compound & symmetry & system & method & remark & result & experiment \\
\hline
CuInMgPt & F$\bar{4}$3m & - & WC & - & calculated band gap 0.00 eV & - \\
alpha-Br$_{3}$Ti & - & - & PET-OMat-S (machine-learned potential) & doubtful: it includes the strain energy of another functional's geometry & energy of formation -1.38 eV per atom & formation enthalpy = -551.9 kJ/mol (trigonal, 298 K) \\
rock-salt CZr & Fm$\bar{3}$m & - & DFT-r2SCAN & - & lattice constant a 4.711 Å; density 6.557 g/cm³; mean distance to the nearest neighbour 2.356 Å; shortest distance from C to its first shell of neighbours 2.356 Å; longest distance from C to its first shell of neighbours 2.356 Å & a = 4.699 Å (polycrystal, 11.7 wt% C including 0.18 free carbon), density = 6.51 g/cm³ \\
Mg$_{3}$Mn$_{3}$Se$_{4}$Te$_{2}$ & P3m1 & - & v2-sregTM & not the ground state & net moment 1.25 μB per atom & - \\
Sb$_{2}$Se$_{3}$ & P$\bar{3}$m1 & - & optB86b-vdW & - & volume 27.8 Å³ per atom & Sb2Se3 (Pnma): volume = 26.92 Å³/atom (diffraction) \\
CuSeTeY & R$\bar{3}$m & - & MACE-MPA-0 (machine-learned potential) & doubtful: it relaxed to a cell whose proportions differ from the given one's by over 8% & energy of formation -1.10 eV per atom & - \\
CdZn3Se2Te2 & R3m & +1.5% uniaxial strain along [11-20] & DFT-r2SCAN & - & volume 27.3 Å³ per atom & - \\
As$_{4}$GaIn$_{3}$ & P$\bar{4}$m2 & - & GW (G0W0 from HSE06) & - & calculated smallest direct gap 0.588 eV & As4GaIn3 (alloy, F-43m): band gap = 0.57 eV (13 K, photoluminescence) \\
As$_{2}$B$_{5}$PSb$_{2}$ & Imm2 & - & HSE12s & - & bulk modulus 135 GPa & - \\
MgS2 & R-3m & - & DFT-r2SCAN & - & highest zone-centre vibration of the computed cell 522.3 cm⁻¹ & - \\
MoPt$_{4}$V & Pmmm & - & MACE-MPA-0 (machine-learned potential) & - & volume 15.1 Å³ per atom & - \\
beta-BaO$_{8}$P$_{2}$Zr & - & - & DFT-HSE06 & - & energy of formation -3.05 eV per atom & - \\
B31 NiSi & - & ε_[010] = +1.5%, uniaxial & MACE-MPA-0 (machine-learned potential) & - & volume 12.1 Å³ per atom & unstrained NiSi (Pnma): volume = 12.15 Å³/atom (diffraction) \\
AsB$_{3}$PSb & Cm & - & DFT-r2SCAN & doubtful & mean electronic relative permittivity 9.915; long-wavelength refractive index (mean over directions) 3.149 & - \\
LuNi$_{2}$Si$_{2}$ & I4/mmm & - & DFT-PBEsol & - & density 8.221 g/cm³; mean distance to the nearest neighbour 2.406 Å; lattice constant a 3.865 Å; lattice constant c 9.427 Å; mean distance from the Ni site to its 8 nearest neighbours 2.498 Å & - \\
Mo2CuAl & I4/mmm & on the lattice of V2CuAl & DFT-r2SCAN & - & resistivity times mean free path, ρλ (in the basal plane) 7.041 10⁻¹⁶ Ω m²; resistivity times mean free path, ρλ (along c) 13.47 10⁻¹⁶ Ω m² & - \\
CdInSbSe & R3m & - & DFT-PBEsol & doubtful: two programs disagree under PBEsol & mean lattice thermal conductivity at 300 K 5.855 W/(m K); lattice thermal conductivity across the c axis at 300 K 5.764 W/(m K); lattice thermal conductivity along the c axis at 300 K 6.036 W/(m K); mean lattice thermal conductivity at 300 K with a single isotope of each element 5.909 W/(m K) & - \\
γ-InSe & R3m & -3% strain along the [1$\bar{1}$00] axis, no transverse cell relaxation & GW (G0W0 from HSE06) & - & calculated smallest direct gap 1.823 eV & unstrained InSe (rhombohedral, R3m): smallest direct gap = 1.35 eV \\
SiTi$_{6}$Zn & Pm$\bar{3}$ & - & DFT-PBEsol & - & calculated band gap 0.00 eV & - \\
NiPdAu2Sn8 & I4/mmm & - & DFT-PBEsol & without LO-TO splitting & top optical phonon 159 cm⁻¹ & - \\
MgSnP2 & I-42d & +2.4% uniaxial strain along [110] & DFT-HSE06 & - & calculated smallest direct gap 2.004 eV & - \\
O$_{6}$ScTaZr & P4$_{2}$nm & (001) in-plane biaxial strain of -2.4% & DFT-r2SCAN & - & volume 11.8 Å³ per atom & - \\
BeBi$_{2}$Cs$_{2}$K$_{2}$ & R$\bar{3}$m & - & r2SCAN+D3(BJ) & - & mean electron mass 0.25 electron masses & - \\
Al$_{4}$S$_{2}$SeTe & R3m & under 2 GPa pressure & HSE06+D3(BJ) & - & lowest optical phonon at the zone centre (negative if imaginary) 33.94 cm⁻¹ & - \\